At the HSE06 hybrid DFT level, Bi2FeAlO6 in No. 148 shows a maximum local spin moment of 4.214 Bohr magnetons. According to GW (G0W0 from PBE), rock-salt NaI has a calculated Eg (direct) of 5.688 eV. In experiments on it, the band gap is 5.9 eV (at an uncertain temperature). According to rVV10, Ti3Cr2N5 in No. 12 (+1.6% biaxial strain in the (010) plane, other dimensions held) has a net spin moment of 0.40 μB/atom. According to DFT (PBEsol), L12 CuPt3 (+2.4% shear strain between [110] and [001]) has a calculated Eg of 0.00 eV.